| Crystal | Space group | Method | Atomic volume [Å³/atom] | measured |
|---|---|---|---|---|
| rubidium sodium iron chloride RbNaFeCl4 | P2_1 | r2SCAN+U+rVV10 | 26.9 | - |
| Ag2SbTe3 | Immm | r2SCAN+rVV10 | 26.4 | - |
| yttrium copper gallium germanide YCu2GaGe | P4/nmm | r²SCAN | 16.6 | - |
| terbium platinum silicide TbPt2Si2 | I4/mmm | r²SCAN | 17.1 | - |
| ordered KCaSb0.5P0.5 | P4mm | r2SCAN+rVV10 | 34.5 | - |
| Cu2Au2Ga | Cmc21 | r²SCAN | 14.9 | - |
| calcium iridium indium germanide Ca2Ir2InGe3 | Cm | r²SCAN | 19.7 | - |
| copper sulfide Cu2S | Pn-3m | r²SCAN | 19.7 | Cu2S (P43212): volume = 15.02 Å³/atom (diffraction) |
| iron nickel phosphide FeNiP | P-62m | r²SCAN | 11.0 | - |
| thallium bismuth manganese selenide Tl3Bi2MnSe6 | C2/m | r2SCAN+rVV10 | 27.3 | - |
| strontium gallium arsenide SrGa2As2 | R-3m | r2SCAN+rVV10 | 24.1 | - |
| intermetallic Au4Zn2Sn3 | C2/m | r²SCAN | 20.9 | - |
| Sc4AsSe3 | Cmmm | r²SCAN | 20.5 | - |
| CuI2Cl | P2_1/m | r2SCAN+rVV10 | 29.4 | - |
| C5H4N2O5Pb | P21/c | r2SCAN+rVV10 | 10.0 | volume = 10.29 Å³/atom (273 K, diffraction) |
| intermetallic V2Rh5Ga | Pbam | r²SCAN | 13.6 | - |
| ScMg2Pd2Zn2 | C2/m | r²SCAN | 16.6 | - |
| C13H13NOS | P2_1 | r2SCAN+rVV10 | 9.8 | - |
| RbNaMg2P2 | P4mm | r2SCAN+rVV10 | 24.7 | - |
| NdAlGe2O7 | P2_1/c | r²SCAN | 12.2 | - |
| Sn3TeSeS | P2_1/m | r2SCAN+rVV10 | 28.4 | - |
| intermetallic ScHfInGa | P4mm | r²SCAN | 20.0 | - |
| intermetallic Pd8In2Bi | P4/mmm | r²SCAN | 17.2 | - |
| C4H8N2O2 | Pbca | r2SCAN+rVV10 | 8.1 | volume = 8.46 Å³/atom (113 K, diffraction) |
| Y6Ru2Bi | Immm | r²SCAN | 26.8 | - |
| BeCN2 | I-42d | r²SCAN | 9.4 | - |
| Cs2UO2(P2O7) | Pmmn | r²SCAN | 18.0 | - |
| calcium palladium iridium oxide CaPdIrO6 | P-31c | r²SCAN | 12.8 | - |
| lanthanum silver silicide LaAgSi2 | P2_1/m | r²SCAN | 20.9 | - |
| CuAg2Au | P4/nmm | r²SCAN | 15.9 | - |
| intermetallic Zr5Co2Ga | I4/mcm | r²SCAN | 18.9 | - |
| intermetallic LiAuSn | P6_3/mmc | r²SCAN | 19.3 | volume = 19.01 Å³/atom (diffraction) |